{"formula": "trigonal ScNbS2Se2", "sg": "No. 156", "xc": "LDA", "energy of formation [eV/atom]": -1.26}
{"formula": "rhombohedral Bi2Te3", "sg": "No. 166", "xc": "PET-OMat-S (machine-learned potential)", "remark": "doubtful: it includes the strain energy of another functional's geometry", "energy of formation [eV/atom]": -0.21, "lab value": "formation enthalpy = -79.1 kJ/mol (at 298 K, by electromotive force measurements)"}
{"formula": "Sn2GeSi", "sg": "Cm", "xc": "LDA", "remark": "doubtful: it includes the strain energy of another functional's geometry", "energy of formation [eV/atom]": 0.16}
{"formula": "MoPt2-type VPt2", "sg": "Immm", "xc": "PBEsol", "energy of formation [eV/atom]": -0.58, "lab value": "formation enthalpy = -111.6 kJ/mol (direct synthesis calorimetry at 1473 K)"}
{"formula": "tetragonal Cs2PbCdBr2Cl4", "sg": "No. 123", "xc": "PET-OMat-S (machine-learned potential)", "energy of formation [eV/atom]": -1.58}
{"formula": "monoclinic In2GaSe2S", "sg": "No. 8", "case": "free-standing 2D crystal, 1 layer", "xc": "PBE+D3(BJ)", "energy of formation [eV/atom]": -0.47}
{"formula": "SnSiO4", "sg": "Cmmm", "xc": "PBEsol", "energy of formation [eV/atom]": -2.17}
{"formula": "tetragonal GeSiO4", "sg": "No. 113", "xc": "vdW-DF-C09", "remark": "doubtful: it includes the strain energy of another functional's geometry", "energy of formation [eV/atom]": -2.28}
{"formula": "orthorhombic BaBr2", "sg": "No. 62", "xc": "PET-OMat-S (machine-learned potential)", "energy of formation [eV/atom]": -2.36, "lab value": "formation enthalpy = -757.2 kJ/mol (quoted from a thermochemical compilation)"}
{"formula": "Pb2TiSnO6", "sg": "Fm-3m", "xc": "MS2", "energy of formation [eV/atom]": -2.03}
{"formula": "HfTaSSe3", "sg": "Cm", "xc": "PET-OMAD-S (machine-learned potential)", "remark": "doubtful: it includes the strain energy of another functional's geometry", "energy of formation [eV/atom]": -1.12}
{"formula": "triclinic MoTe4Br", "sg": "No. 2", "xc": "r²SCAN", "remark": "doubtful: it includes the strain energy of another functional's geometry", "energy of formation [eV/atom]": -0.32}